Calculated properties

## Ca2TiMnO6 (Fm-3m)
PBEsol+U results
remark: not the ground state
largest spin moment on one atom: 2.868 μB

## Ge5Si (No. 119)
LDA results
remark: doubtful: it includes the strain energy of another functional's geometry
energy of formation: 0.01 eV/atom

## TaTi3Se8 (No. 164), (0001) in-plane biaxial strain of +3.6%
GFN1-xTB (tight binding) results
remark: doubtful: it relaxed to a cell whose proportions differ from the given one's by over 8%
volume: 20.0 Å³/atom

## Al4Te2SeS (No. 6)
HSE06@PBE results
calculated band gap: 1.56 eV

## Ga5AlP6 (P3m1)
PBE0@PBE results
calculated smallest direct gap: 2.907 eV

## KTlBr2 (No. 164)
GW (G0W0@PBE) results
calculated smallest direct gap: 5.072 eV

## ScAgSe2 (R3m)
GGA-PBEsol results
volume: 22.9 Å³/atom

## K2ClBr (P4/mmm)
GGA-PBEsol results
volume: 33.0 Å³/atom

## MgAg (No. 166), (0001) in-plane biaxial strain of -4.5%
EAM (force field) results
remark: doubtful: it relaxed to a cell whose proportions differ from the given one's by over 8%
volume: 18.3 Å³/atom
lab value: unstrained MgAg (Pm-3m): volume 16.85 Å³/atom (diffraction)

## GeSc2SeTe3 (No. 44)
LDA results
longest distance from Ge to its first shell of neighbours: 3.079 Å

## In2GaN3 (No. 6)
PET-OMat-S (machine-learned potential) results
remark: without LO-TO splitting
top optical phonon: 601 cm-1

## Co2Ni2CuPd (P3m1), -2% uniaxial strain along [0001]
EAM (force field) results
volume: 11.9 Å³/atom

## Al3P2As (No. 156), sheared by +2.25% between the [11-20] and [1-100] axes
HSE06@PBE results
calculated smallest direct gap: 3.125 eV

## Ti4C3 (R3m)
r²SCAN results
density of states within about 0.2 eV of the Fermi level: 0.412 states/eV per atom

## Janus SnSSe (No. 156), under biaxial strain of +2.4% in the (0001) plane, other dimensions fixed
HSE06@PBE results
calculated smallest direct gap: 1.505 eV

## orthorhombic perovskite barium metatitanate
r²SCAN results
remark: doubtful: it includes the strain energy of another functional's geometry
energy relative to the P4mm structure: -0.39 meV/atom